compound; symmetry; system; method; remark; result; observed
Mg₂Mn₂S₃Se; Cm; +3% uniaxial strain along [001]; PBEsol; -; net spin moment 0.00 μ_B/atom; -
Mo; P6/mmm; -; LDA; doubtful: the cell is unstable against strain in DFT; "elastic constant C11 335.1 GPa; elastic constant C12 265.8 GPa; elastic constant C13 155.7 GPa; elastic constant C33 586.4 GPa; elastic constant C44 -50.53 GPa"; -
monoclinic InNbO₄; -; -1.6% uniaxial strain along [100]; PBEsol; doubtful; hole effective mass m_h* harmonically averaged over directions 2.003 m_0; -
NaLi₂Rh₃S₆; R3̄; -; GLLB-SC; -; calculated energy band gap 1.84 eV; -
CuW₃; Immm; -; r²SCAN; -; "density of states within about 0.2 eV of the Fermi energy 0.638 states/eV per atom; Fermi velocity averaged over the Fermi surface 4.145 10⁵ m/s"; -
TiMnCo₄; F4̄3m; +3% biaxial strain in the (001) plane; MACE-MPA-0 (machine-learned potential); -; "strain energy 14.82 meV per atom; average in-plane stress (tensile positive) 6.109 GPa"; -
CaRh₃Ge₂; P6/mmm; -1% uniaxial strain along [0001]; HISS; -; calculated energy band gap 0.00 eV; -
Au₂CdZn; P4/mmm; started as P4/mmm; vdW-DF3-opt2; -; "density of states within about 0.2 eV of the Fermi energy 0.238 states/eV per atom; Fermi velocity averaged over the Fermi surface 12.93 10⁵ m/s"; -
MgAlBr₆; Fm3̄m; -; AM05; -; lowest optical-branch frequency at the BZ center (negative for an imaginary mode) -42.82 1/cm; -
anatase (TiO₂); -; -2% biaxial strain in the (001) plane; PET-OMat-S (machine-learned potential); -; mean atomic volume 11.6 Å³/atom; unstrained TiO2 (I41/amd): volume 11.36 Å³/atom (diffraction)
YPd₅Al₄; P4/mmm; -; r²SCAN; -; mean atomic volume 15.5 Å³/atom; -
BaLaMn₂S₅; P4/mmm; -; HSE06; -; calculated energy band gap 0.00 eV; -
Pb₂SnSSe₂; Imm2; -; r²SCAN; -; calculated energy band gap 0.20 eV; -
Ru6Zn5Sn; Cmmm; -; r²SCAN; -; net spin moment 0.42 μ_B/atom; -
BaGe5; P6/mmm; -; MACE-MPA-0 (machine-learned potential); without LO-TO splitting; ω_max(Γ) 167 1/cm; -
InAl₃BP₅; Cm; -; r2SCANh; -; calculated energy band gap 1.74 eV; -